Calculated properties

compound & symmetry & system & functional & bulk modulus B [GPa] & experiment \\
\hline
GaInP$_2$ & P$\bar{4}$m2 & lattice parameters set to InGaAs$_2$ values & PET-OMAD-S (machine-learned potential) & 41 & - \\
silicon(IV) selenide & Ibam & lattice parameters set to SiS$_2$ values & optB88-vdW & 39 & - \\
zinc blende scandium mononitride & - & - & DFT-PBEsol & 149 & ScN (Fm-3m): bulk modulus 221 GPa (powder, synchrotron XRD in a diamond anvil cell to 53.9 GPa) \\
TiVO4 & C2/c & - & SevenNet-0 (machine-learned potential) & 180 & - \\